First-principles data

With DFT-HSE06, we obtain for the (001) surface plane of orthorhombic BaSrSi (No. 62) (Ba termination above Si, from the bulk band edges) a VBM depth below vacuum of 2.0 eV.

With r²SCAN+rVV10, we obtain for the (103) surface plane of tetragonal germanium monosulfide (GeS) (No. 129) (S termination above Ge, from the bulk band edges) a VBM depth below vacuum of 4.7 eV. Experiment gives GeS (orthorhombic layered, Pnma) an ionisation energy of 5.74 eV (XPS).

Calculations on the (0001) surface plane of rhombohedral titanium disulfide (TiS₂) (No. 166) (S termination above Ti, from the bulk band edges) with DFT-HSE06 yield a VBM depth below vacuum of 6.3 eV.

With DFT-r2SCAN, we obtain for the (10-10) surface of PbSb2O6-type CaSb2O6 (P-31m) (ending in half a plane of CaO2 over Sb, from the bulk band edges) a VBM depth below vacuum of 7.6 eV.